First-principles data

Compound & Symmetry & Case & experimental value & Method & Volume [Å³ per atom] \\
\hline
Cd6Hg2MgZnTe10 & Pm & - & - & DFT-PBE & 35.5 \\
MgCdPb2O4 & Pm & - & - & DFT-PBE & 19.7 \\
rutile tin(IV) oxide & P4$_{2}$/mnm & - & volume = 11.91 Å³/atom (diffraction) & AM05 & 12.2 \\
Mg$_{2}$O$_{5}$Zn$_{3}$ & I-4m2 & - & - & MACE-MPA-0 (machine-learned potential) & 12.3 \\
Cl$_{4}$HgMg & P-4m2 & at 4 GPa & - & PBEsol+D3(BJ) & 21.0 \\
Pt2GeSi & Pmn21 & - & - & DFT-PBEsol & 15.6 \\
θ-CuGa$_{2}$ & - & - & volume = 15.59 Å³/atom (diffraction) & CHGNet 0.3.0 (machine-learned potential) & 16.3 \\
C$_{2}$N$_{3}$Ti$_{4}$W & R3m & - & - & DFT (r2SCAN) & 9.9 \\
Al$_{6}$CoCu$_{4}$Ru & P2/m & at 4.5 GPa & - & MACE-MPA-0 (machine-learned potential) & 13.4 \\
CoRh & P4/mmm & at 12 GPa & - & RPBE & 12.2 \\
NbO$_{4}$V & Cmmm & ε$_{biax}$ = +0.5% in the (001) plane & - & PET-OMat-S (machine-learned potential) & 11.7 \\
ZrO2 & P42/nmc & - & volume = 11.13 Å³/atom (diffraction) & DFT-PBEsol & 11.1 \\